Computed values

r2SCAN gives YHg [Pm-3m] a shear modulus of 30.9 GPa, a Young's modulus of 81.3 GPa, a Poisson ratio of 0.32, a density of 9.45 g/cm³, a hydrostatic bulk modulus of 73.4 GPa and a universal anisotropy index of 0.57.
r2SCAN predicts that CuPd3F9 [Cc] has a shear modulus of 15.2 GPa, a Young's modulus of 38.8 GPa, a Poisson ratio of 0.28, a density of 4.82 g/cm³, a hydrostatic bulk modulus of 28.7 GPa and a universal anisotropy index of 0.69.
r2SCAN gives Ti4PdBi2 [I4/mcm] a shear modulus of 43.1 GPa, a Young's modulus of 111 GPa, a Poisson ratio of 0.28, a density of 8.28 g/cm³, a hydrostatic bulk modulus of 82.1 GPa and a universal anisotropy index of 0.18.
r2SCAN predicts that Cs2Ru(NO)(C2O4)Cl3 [P-1] has a shear modulus of 6.3 GPa, a Young's modulus of 16.5 GPa, a Poisson ratio of 0.31, a density of 3.28 g/cm³, a hydrostatic bulk modulus of 13.8 GPa and a universal anisotropy index of 0.86.
r2SCAN gives Y2Cu2GeSi [P-6m2] a shear modulus of 61.0 GPa, a Young's modulus of 152 GPa, a Poisson ratio of 0.24, a density of 5.95 g/cm³, a hydrostatic bulk modulus of 94.8 GPa and a universal anisotropy index of 0.52.
r2SCAN predicts that MgPd2Cu [Fm-3m] has a shear modulus of 53.7 GPa, a Young's modulus of 142 GPa, a Poisson ratio of 0.33, a density of 8.78 g/cm³, a hydrostatic bulk modulus of 137 GPa and a universal anisotropy index of 1.7.
r2SCAN predicts that stolzite (PbWO4) has a shear modulus of 26.5 GPa, a Young's modulus of 71.1 GPa, a Poisson ratio of 0.34, a density of 8.36 g/cm³, a hydrostatic bulk modulus of 75.5 GPa and a universal anisotropy index of 0.77. Experimentally, it has a density of 8.46 g/cm³ (given as specific gravity) and a bulk modulus of 64 GPa (scheelite type, 298 K, K' fixed at 4).
r2SCAN gives ZrPdAl5 [P4/mmm] a shear modulus of 64.2 GPa, a Young's modulus of 163 GPa, a Poisson ratio of 0.27, a density of 4.61 g/cm³, a hydrostatic bulk modulus of 115 GPa and a universal anisotropy index of 0.16.
r2SCAN predicts that HfTi2NiPd3As4 [Pm] has a shear modulus of 58.6 GPa, a Young's modulus of 154 GPa, a Poisson ratio of 0.32, a density of 8.69 g/cm³, a hydrostatic bulk modulus of 140 GPa and a universal anisotropy index of 0.21.
r2SCAN gives ScHfPd2 [P4/mmm] a shear modulus of 35.2 GPa, a Young's modulus of 97.5 GPa, a Poisson ratio of 0.38, a density of 10 g/cm³, a hydrostatic bulk modulus of 141 GPa and a universal anisotropy index of 0.46.
r2SCAN predicts that Sr3Pt4In4 [Immm] has a shear modulus of 19.9 GPa, a Young's modulus of 55.0 GPa, a Poisson ratio of 0.38, a density of 9.59 g/cm³, a hydrostatic bulk modulus of 77.0 GPa and a universal anisotropy index of 7.2.
r2SCAN gives Ag3Au4 [Immm] a shear modulus of 28.2 GPa, a Young's modulus of 78.9 GPa, a Poisson ratio of 0.40, a density of 15.2 g/cm³, a hydrostatic bulk modulus of 131 GPa and a universal anisotropy index of 0.96.
r2SCAN predicts that SrNiRhSn2 [P4/nmm] has a shear modulus of 41.2 GPa, a Young's modulus of 107 GPa, a Poisson ratio of 0.30, a density of 7.60 g/cm³, a hydrostatic bulk modulus of 89.0 GPa and a universal anisotropy index of 0.14.
r2SCAN predicts that Nb12Bi3Sb [Pmmm] has a shear modulus of 74.9 GPa, a Young's modulus of 196 GPa, a Poisson ratio of 0.31, a density of 10.2 g/cm³, a hydrostatic bulk modulus of 171 GPa and a universal anisotropy index of 0.40.
r2SCAN predicts that Ti5Si4 [Pnma] has a shear modulus of 101 GPa, a Young's modulus of 248 GPa, a Poisson ratio of 0.22, a density of 4.30 g/cm³, a hydrostatic bulk modulus of 150 GPa and a universal anisotropy index of 0.08. In the lab, Ti5Si4 (P41212) shows a Young's modulus of 241 GPa (polycrystal, nanoindentation at 50 mN). In the lab, Ti5Si4 (tetragonal, P41212) shows a density of 4.25 g/cm³.
r2SCAN predicts that Sc3MnSi3 [C2/m] has a shear modulus of 74.3 GPa, a Young's modulus of 179 GPa, a Poisson ratio of 0.21, a density of 3.73 g/cm³, a hydrostatic bulk modulus of 102 GPa and a universal anisotropy index of 0.15.
r2SCAN+rVV10 predicts that C10H8Cl2N2S2Sn [C2/c] has a shear modulus of 5.4 GPa, a Young's modulus of 13.9 GPa, a Poisson ratio of 0.29, a density of 2.11 g/cm³, a hydrostatic bulk modulus of 10.4 GPa and a universal anisotropy index of 2.6.
r2SCAN gives β-MnSe a shear modulus of 14.9 GPa, a Young's modulus of 40.8 GPa, a Poisson ratio of 0.37, a density of 4.46 g/cm³, a hydrostatic bulk modulus of 52.0 GPa and a universal anisotropy index of 0.79. When MnSe (cubic, Fm-3m) is measured, the density is 5.45 g/cm³ (298 K).
r2SCAN predicts that CuV4Se8 [F-43m] has a shear modulus of 21.7 GPa, a Young's modulus of 58.6 GPa, a Poisson ratio of 0.35, a density of 5.66 g/cm³, a hydrostatic bulk modulus of 65.9 GPa and a universal anisotropy index of 0.01.
r2SCAN predicts that NbWB3 [Cmcm] has a shear modulus of 220 GPa, a Young's modulus of 537 GPa, a Poisson ratio of 0.22, a density of 10.6 g/cm³, a hydrostatic bulk modulus of 323 GPa and a universal anisotropy index of 0.16.
r2SCAN gives Sr2Cu5Zn5 [Pmmm] a shear modulus of 33.6 GPa, a Young's modulus of 88.2 GPa, a Poisson ratio of 0.31, a density of 6.70 g/cm³, a hydrostatic bulk modulus of 76.6 GPa and a universal anisotropy index of 0.22.
r2SCAN+U predicts that BaMn4O8 [I4/m] has a shear modulus of 59.2 GPa, a Young's modulus of 159 GPa, a Poisson ratio of 0.34, a density of 5.60 g/cm³, a hydrostatic bulk modulus of 166 GPa and a universal anisotropy index of 2.1. Measurements on BaMn4O8 (hollandite) find a density of 4.9 g/cm³.
r2SCAN gives Ti3TaFe [C2/m] a shear modulus of 53.4 GPa, a Young's modulus of 141 GPa, a Poisson ratio of 0.32, a density of 8.04 g/cm³, a hydrostatic bulk modulus of 134 GPa and a universal anisotropy index of 0.50.
r2SCAN gives LaNiAuGe2 [P4/nmm] a shear modulus of 55.4 GPa, a Young's modulus of 143 GPa, a Poisson ratio of 0.29, a density of 9.57 g/cm³, a hydrostatic bulk modulus of 114 GPa and a universal anisotropy index of 0.27.